compound; space group; functional; remark; result; experimental value
LaAl; Cmcm; vdW-DF2; -; formation energy -0.42 eV per atom; -
rock-salt potassium chloride; -; revPBE+D3; without LO-TO splitting; highest zone-center phonon frequency 139 cm⁻¹; highest zone-centre phonon = 145.4 cm⁻¹
Ti2Ag; I4/mmm, #139; PET-OMat (a learned potential that was trained on PBE), at its own relaxed structure and not DFT's; -; formation energy -0.08 eV per atom; formation enthalpy = -6.901 kJ/mol (powder, direct synthesis calorimetry)
YAB (YAl3(BO3)4); R32; rVV10; -; volume 9.3 Å³ per atom; volume = 9.02 Å³/atom (diffraction)